BLYP+D3(BJ) predicts that the neutral zinc vacancy (VZn) in stannite copper zinc germanium sulfide (I-42m) (supercell size: 32 atoms, reference: pure elements) (remark: doubtful: it includes the strain energy of another functional's geometry) has a formation energy of 2.0 eV.
SCAN predicts that Hf3TiN4 (Pm-3m) has a density of states within about 0.4 eV of the Fermi level of 0.349 states/eV per atom.
PBEsol predicts that zinc-blende silicon carbide(110) surface (10.8 Å slab, dangling bonds saturated with H) has an ionization potential of 5.0 eV.
PET-OMAD-S (machine-learned potential) predicts that a neutral silicon-on-niobium antisite defect (SiNb) in C11b niobium disilicide (I4/mmm) (Si-rich environment, 27 atoms per supercell) has a formation energy of 1.7 eV.
HSE06@PBE predicts that vacancy-ordered double perovskite cesium tellurium bromide has a computed band gap of 2.6 eV. As measured, it has an optical gap of 2.68 eV (powder, UV-visible absorption).
PBEsol gives Sn3PtTe8(10-10) surface (P-3m1) (3.7 Å thick) a density of states within about 0.2 eV of the Fermi level of 0.266 states/eV per atom.
LDA predicts that CuAsN2(110) surface (I-42d) (6.4 Å thick) has a work function of 5.4 eV.
r2SCAN predicts that the (010) surface of monoclinic NaOH (P21/m) (8.4 Å film) has a surface energy of 0.5 J/m2.
HSE06@PBE gives tantalum pentoxide(010) surface (Cmmm) (13.0 Å thick) an ionization potential of 6.8 eV.
r2SCAN+D3(BJ) gives a sheet of Bi3SbSeTe5 (Cm) (1L) (remark: doubtful) an ionization potential of 5.4 eV.
PBE+D3 predicts that CaMgS2(10-10) surface (R-3m) (5.6 Å thick) has an electron affinity of 2.5 eV.
PBE gives F substituting for O (next to 1 Ga and 3 Zn) in InGaZnO4 (R3m) (1 in 16) a substitution energy of -0.2 eV.
LDA gives In substituting for Cd in CdMnTi2O6 (Pc) (1 in 4) (remark: not the ground state; doubtful: the moment doesn't fit the electron count, so bands are partly filled on this k-mesh) a net spin moment of the cell of 20.21 μB and a largest spin moment on one atom of 4.679 μB.
PBE gives Ti4Al2CN(11-20) surface (P-3m1) (4.5 Å thick) a computed band gap of 0.0 eV.
r2SCAN predicts that FeB-type YNi(010) surface (4.1 Å thick) (remark: doubtful) has a work function of 3.2 eV.
SevenNet-0 (machine-learned potential) gives the (110) surface of CdHgTe2 (Pmc21) (8.0 Å film) a surface energy of 0.1 J/m2.
HSE06 predicts that a (001) film of magnesium oxide (approximately 10 Å thick, with Cu on the outermost Mg sites) has a computed band gap of 0.0 eV.
PBE gives CoMg2Zn2O5 (Imm2) a density of 5.372 g/cm³, a mean distance to the nearest neighbour of 2.129 Å, a lattice constant a of 3.016 Å, a lattice constant b of 4.292 Å, a lattice constant c of 15.20 Å and a mean distance from Zn to its 6 nearest neighbours of 2.151 Å.
PBEsol predicts that TaNb3As4P4 (Cm) has a volume of 17 Å³/atom.
MACE-MPA-0 (machine-learned potential) predicts that Mg3CdO4 (Pm-3m) has an energy of mixing from MgO and CdO in the Fm-3m structure of 124.2 meV/atom.
PBEsol gives a neutral Si vacancy in diamond cubic Si (Fd-3m) (32-atom cell) (remark: doubtful: the moment doesn't fit the electron count, so bands are partly filled on this k-mesh) a net spin moment of the cell of 0.667 μB and a largest spin moment on one atom of 0.039 μB.
r2SCAN+rVV10 predicts that the neutral zinc vacancy (VZn) (site 1 of 3) in MgCd3Zn4O8 (Cm) (supercell size: 32 atoms, reference: pure elements) (remark: doubtful: it includes the strain energy of another functional's geometry) has a formation energy of 6.3 eV.
r2SCAN+SOC gives a neutral La vacancy in La4InSnGe4 (P4/m) (30-atom cell) a density of states within about 0.4 eV of the Fermi level of 0.451 states/eV per atom.
PBE gives the (10-10) surface of δ′-NbN (P63/mmc) (7.7 Å film) (remark: doubtful: it includes the strain energy of another functional's geometry) a surface energy of 2.1 J/m2.